With DFT (PBEsol), we obtain for Ga2AlN3 (P3m1) a lattice constant a of 3.152 Å, a lattice constant c of 7.719 Å, a density of 5.212 g/cm³, a mean distance to the nearest neighbour of 1.918 Å and a shortest distance between two atoms of 1.889 Å.
With DFT (PBEsol), we obtain for Mn2PtNi9 (Cmmm) a lattice constant a of 5.012 Å, a lattice constant b of 15.04 Å, a lattice constant c of 3.536 Å, a density of 10.38 g/cm³, a mean distance to the nearest neighbour of 2.471 Å and a mean distance from Mn to its 12 nearest neighbours of 2.492 Å.
Calculations on TaNb3C4 (P-6m2) with DFT (PBEsol) yield a lattice constant a of 3.680 Å and a lattice constant c of 8.800 Å.
Calculations on Y2GeI2 (R-3m) with PBE+D3(BJ) yield a lattice constant a of 4.187 Å, a lattice constant c of 31.32 Å, a density of 5.284 g/cm³, a mean distance to the nearest neighbour of 2.977 Å and a mean spacing of the layers of 10.44 Å. Experimentally, Y2GeI2 (R-3m) has a = 4.213, c = 31.48 Å (3-layer polytype).
With DFT (PBEsol), we obtain for a sheet of TiS2 a lattice constant a of 3.350 Å and a height between the outermost atoms of 2.853 Å.
With DFT (PBEsol), we obtain for N substituting for O (site 2 of 8) in Mg3Zn5O8 (Pm) (1 of 16 replaced) a lattice constant a of 7.618 Å, a lattice constant b of 3.254 Å, a lattice constant c of 7.673 Å, a mean distance from the doped site to its 4 nearest neighbours of 1.944 Å and a change in volume per atom of -0.085 %.
Calculations on Cs2PbGeI6 (Fm-3m) with DFT (PBEsol) yield a lattice constant a of 12.08 Å, a density of 4.924 g/cm³, a mean distance to the nearest neighbour of 3.209 Å and a mean distance from I to its 2 nearest neighbours of 3.020 Å.
Calculations on HfZrSi2S2 (P4mm) with DFT (PBE) yield a lattice constant a of 3.536 Å, a lattice constant c of 8.138 Å, a density of 6.364 g/cm³, a mean distance to the nearest neighbour of 2.607 Å and a mean distance from S to its 5 nearest neighbours of 2.703 Å.